AgCu2SbTe4 in I-42m
functional: SevenNet-l3i5 (machine-learned potential)
cell volume per atom: 30.4 A^3/atom

C8H18N2O4 in C2/m, pressure: 3 GPa
functional: AK13
calculated direct gap Eg,dir: 5.546 eV

Al6CuPtRu in P4mm
functional: HSE06
calculated bandgap energy: 0.00 eV

CaMoO3 in I4/mcm
functional: r2SCAN
mean density of states in a window of roughly ±0.4 eV centred on EF: 0.461 states/eV per atom

ReCr5 in Cmmm
functional: LDA
E_f: 0.03 eV per atom

V4CdSr3O12 in P4/mmm
functional: r2SCAN
magnetic moment per atom: 0.00 μB/atom

ZrLaN2 in R-3m, +2.25% (0001) biaxial strain
functional: WC
mean density of states in a window of roughly ±0.2 eV centred on EF: 0.273 states/eV per atom
average band velocity magnitude at EF: 7.268 10⁵ m/s

Cu2Fe3Ir3 in Cmmm, under biaxial strain of -3.6% in the (001) plane, other dimensions fixed
functional: HSE06
calculated bandgap energy: 0.00 eV

NiSrO3 in P63mc, -1.5% (11-20) biaxial strain
functional: HSE06
cell volume per atom: 11.8 A^3/atom

AlCd2AgSe4 in Cm
functional: r2SCAN
remark: doubtful
harmonic mean of the directional hole effective masses: 0.396 m0

Sr2CuF6 in Cmce, -1% uniaxial strain along [100]
functional: r2SCAN
lattice parameter a: 16.27 Å
unit cell dimension b: 5.742 Å
unit-cell edge length c: 5.738 Å
D_calc: 4.372 g cm⁻³
mean NN distance: 2.145 Å
minimum first-shell distance around Cu: 1.890 Å
expt.: Sr2CuF6 (Cmce): a = 16.446, b = 5.708, c = 5.708 Å (diffraction, on the paper's own axes); unstrained Sr2CuF6 (P-4b2): density 4.36 g/cm³ (X-ray density, X-ray powder diffraction)

CdH2 in Pbcn
functional: PBEsol
me*: 0.24 m0

Fe4MnV5 in P4/mmm, -1.5% (001) biaxial strain
functional: PBEsol
mean density of states in a window of roughly ±0.2 eV centred on EF: 1.157 states/eV per atom
spin polarization around the Fermi energy: 54.58 %
maximum site-projected spin moment: 0.912 μB
energy relative to the unstrained structure: 4.389 meV/atom
avg. in-plane stress (+ = tension): -3.943 GPa

WSi in P213
functional: r2SCAN
mean density of states in a window of roughly ±0.2 eV centred on EF: 0.543 states/eV per atom

Ta2Ni2Al in P4/mbm
functional: EAM (force field)
lowest ω_opt(Γ) (< 0 if imaginary): 79.90 cm⁻¹

Ti3HfO8 in C2/m
functional: AM05
remark: doubtful
me*: 0.90 m0